First-principles data

Formula; Symmetry; Functional; Atomic volume [Å³ per atom]; experiment
K₆FeSb₅S₁₂; C2, no. 5; r2SCAN+rVV10; 28.2; -
Cs₂Co₃Sb₃; P6₃/mcm, no. 193; r2SCAN+rVV10; 32.8; -
Zr2Fe3Ni; P1; DFT-r2SCAN; 14.7; -
TlLa₄AlTiTa₄O₂₀; P2₁, no. 4; DFT-r2SCAN; 13.2; -
W₂OsRh₃; P2/c, no. 13; DFT-r2SCAN; 14.3; -
CdI2-type GeI₂; -; DFT-HSE06; 39.8; GeI2 (P-6m2): volume 32.94 Å³/atom (diffraction)
Li3TaSe4; I-42m; r2SCAN+rVV10; 24.7; -
Mg4PoSe3; C2/m; DFT-r2SCAN; 22.6; -
HgSnBi₂; Pmmn, no. 59; r2SCAN+rVV10; 29.1; -
Gd₁₂Al₁₆Hf₃O₄₈; R3̄, no. 148; DFT-r2SCAN; 11.8; -
Zr₃Bi; Cmcm, no. 63; DFT-r2SCAN; 23.9; -
Mg₂PtSn₂O₈; C2/m, no. 12; DFT-HSE06; 12.1; -
SrFeO₄; P2₁/c, no. 14; r2SCANh; 14.1; -
Sr₂ZnGaAsO₃; P4/nmm, no. 129; DFT-r2SCAN; 15.7; -
ThSiS₄; I4₁/acd, no. 142; DFT-r2SCAN; 24.3; -
CaBiO(CO₃)F; Pcca, no. 54; DFT-r2SCAN; 12.2; volume 12.21 Å³/atom (diffraction)
chalcopyrite MgSnAs₂; -; HSE06+D3; 26.4; -
RbBa₇Lu₄Bi₄O₂₄; P4̄3m, no. 215; DFT-r2SCAN; 15.5; -
LiRhAl2; Fm-3m; DFT (LDA); 13.0; volume 13.35 Å³/atom (diffraction)
double perovskite Sr₂ScTaO₆; P2₁/c, no. 14; DFT-r2SCAN; 13.1; -
VRe₅N₃; P6₃mc, no. 186; DFT-r2SCAN; 11.1; -
TlHfO(AsO₄); P2₁/c, no. 14; DFT-r2SCAN; 16.4; -
PbBi₂O₄; P1, no. 1; optB86b-vdW; 18.2; -
Zn(N₃)₂; C2, no. 5; DFT-HSE06; 15.1; -